Calculated properties

CsBr3 [Pnma] by r2SCAN meta-GGA -> formation energy per atom -1.10 eV/atom; vs expt.: formation enthalpy = -432.6 kJ/mol (298.15 K, National Bureau of Standards evaluation of measurements)
bowieite (Rh2S3) by r2SCAN meta-GGA -> r2SCAN-BTE orientationally averaged lattice thermal conductivity at 300 K in the isotopically pure limit 21.41 W m-1 K-1, four-phonon scattering fraction for heat-carrying modes at 300 K from the Boltzmann transport equation with r2SCAN 2 %
In2(BF4)F [Pnnm, orthorhombic] by r²SCAN with independent particles and HSE06's gap, where absorption reaches 1 per μm (remark: by direct transitions alone, 0.11 eV above the indirect gap) -> absorption onset (α = 1 μm⁻¹) 4.07 eV
Tl2ThCl6 [P-3m1, trigonal] by HSE06 hybrid DFT -> calculated smallest direct gap 5.32 eV